r-BN (space group R3m) was studied in LDA, where its average volume per atom equals 8.7 Å^3/atom. As measured, BN (F-43m) has a volume of 5.91 Å³/atom (diffraction).